| crystal | symmetry | system | observed | method | remark | result |
|---|---|---|---|---|---|---|
| KSbO3 | Pnma | +1.2% biaxial strain in the (100) plane | - | HSE06@PBE | doubtful: a single step from semilocal orbitals may not be sound here | calculated lowest direct bandgap 0.526 eV |
| B2 iron rhodium | Pm-3m, No. 221 | -1.5% biaxial strain in the (001) plane | unstrained FeRh (Pm-3m): volume 13.41 Å³/atom (diffraction) | DFT-PBEsol | - | average volume per atom 12.9 Å³ per atom |
| Au2 S4 Si1 Zn1 | I-42m, No. 121 | - | - | DFT-r2SCAN | doubtful | hole eff. mass (directional harmonic avg.) 0.342 m0 |
| Cd2 S1 Se1 | R3m, No. 160 | - | - | DFT-PBEsol | - | hole eff. mass (directional harmonic avg.) 0.182 m0 |